Simulation summary

We ran SevenNet-l3i5+D3(BJ) (machine-learned potential) on SrSiO3 (Pm-3m) and found that its volume is 9.9 Å³/atom. Measurements on SrSiO3 (C2/c) find a volume of 14.87 Å³/atom (293 K, diffraction).